Computed values

formula  space group  system  method  remark  top optical phonon [cm-1]  expt.
wurtzite cadmium telluride  P6₃mc  -  Stillinger-Weber (force field)  without LO-TO splitting  204  CdTe (F-43m): highest zone-centre phonon 141 cm⁻¹ (Raman scattering)
rhombohedral ordered In₀.₅GaAl₀.₅O₃  R3  biaxially strained by +2.4% in the (0001) plane  DFT-PBEsol  without LO-TO splitting  631  -
monoclinic Se₂S  C2  biaxially strained by -2% in the (001) plane  PBE+D3(BJ)  without LO-TO splitting  299  -
rhombohedral ZrSn₃S₇Te  R3m  -  SevenNet-0 (machine-learned potential)  without LO-TO splitting  297  -
TlAsI4  Cmmm  -  PET-OMAD-S (machine-learned potential)  without LO-TO splitting  171  -
rhombohedral Te₃MoO₁₂  R3̄  -  PET-OMAD-S (machine-learned potential)  without LO-TO splitting  885  -
tetragonal zinc tin oxide (ZnSnO₂)  I4mm  -  PBE+D3(BJ)  without LO-TO splitting  523  -
breithauptite (nickel antimonide)  -  -  DFT-PBE  without LO-TO splitting  246  -
orthorhombic ordered In₀.₅Al₀.₅P₀.₅Sb₀.₅  Pmm2  -  MACE-MPA-0 (machine-learned potential)  without LO-TO splitting  360  -
orthorhombic PdCuNiSn intermetallic  Pmn2₁  -  MACE-MPA-0 (machine-learned potential)  without LO-TO splitting  203  -
WC-type niobium nitride  P6̄m2  under uniaxial strain of -0.5% in the [0001] direction  DFT-PBE  without LO-TO splitting  531  -
tetragonal Mg₆ZnSn intermetallic  P4/mmm  -  SevenNet-0 (machine-learned potential)  without LO-TO splitting  229  -
orthorhombic strontium palladium oxide (Sr₂PdO₃)  Immm  biaxially strained by +2.4% in the (001) plane  DFT-r2SCAN  without LO-TO splitting  560  -
anatase titanium dioxide  -  under uniaxial strain of +1.2% in the [001] direction  rev-vdW-DF2  doubtful: the differences between the cells may be largely numerical noise or rounding; without LO-TO splitting  620  unstrained TiO2 (anatase, I41/amd): highest zone-centre phonon 639 cm⁻¹ (powder, Raman)
hexagonal BaAu₅ intermetallic  P6/mmm  -  DFT (LDA)  without LO-TO splitting  177  -
γ-titanium monohydride  P4₂/mmc  biaxially strained by +1.5% in the (001) plane  PET-OMAD-S (machine-learned potential)  without LO-TO splitting  1441  -
niningerite (magnesium sulfide)  -  -  PBEsol+D3(BJ)-ATM  without LO-TO splitting  264  highest zone-centre phonon 240 cm⁻¹ (infrared spectroscopy)
CdZnTe2  R3m  -  MACE-MPA-0 (machine-learned potential)  without LO-TO splitting  158  -
cubic C (carbon)  Fd3̄m  -  DFT-PBE  without LO-TO splitting  1289  highest zone-centre phonon 1332 cm⁻¹ (diamond, single crystal, T2g, Raman)
rhombohedral tin zinc sulfide (SnZnS₂)  R3m  -  rev-vdW-DF2  without LO-TO splitting  339  -
orthorhombic potassium scandium hafnium oxide (KScHf₂O₆)  Amm2  -  MACE-MPA-0 (machine-learned potential)  without LO-TO splitting  782  -
Nowotny–Juza lithium zinc phosphide  -  -  DFT-PBE  without LO-TO splitting  357  highest zone-centre phonon 363 cm⁻¹ (Raman scattering)
FeAl  Pm-3m  -  vdW-DF-cx  without LO-TO splitting  357  -
tetragonal Sc₂PBr  P4/mmm  at 12 gigapascals  DFT-PBEsol  without LO-TO splitting  282  -
WGe2SiO8  Cmm2  -  DFT-PBEsol  without LO-TO splitting  819  -
hexagonal ytterbium carbide (YbC₆)  P6₃/mmc  biaxially strained by -2.25% in the (0001) plane  DFT-PBEsol  without LO-TO splitting  1626  unstrained YbC6 (stage-1 graphite intercalation compound, P63/mmc): highest zone-centre phonon 1515 cm⁻¹ (300 K, micro-Raman)
orthorhombic Fe₂GeO  Cmmm  -  MACE-MPA-0 (machine-learned potential)  doubtful: it relaxed to a cell whose proportions differ from the given one's by over 8%; without LO-TO splitting  311  -
hexagonal-diamond germanium  P6₃/mmc  shear strain of +2.4% between the [112̄0] and [0001] directions  DFT-PBEsol  without LO-TO splitting  289  unstrained Ge (4-layer polytype, P63/mmc): highest zone-centre phonon 299 cm⁻¹ (powder, Raman)
Co3Pt2Ni3  P-4m2  -  SevenNet-l3i5 (machine-learned potential)  without LO-TO splitting  256  -
Fe2CoPd2Ni3  Pmm2  -  EAM (force field)  without LO-TO splitting  278  -
monoclinic TiSiN₂O  Cc  ε_biax = +2.4% in the (001) plane, all other strains zero  DFT-PBEsol  without LO-TO splitting  894  -
cubic HfPb intermetallic  Pm3̄m  -  DFT-PBE  without LO-TO splitting  111  -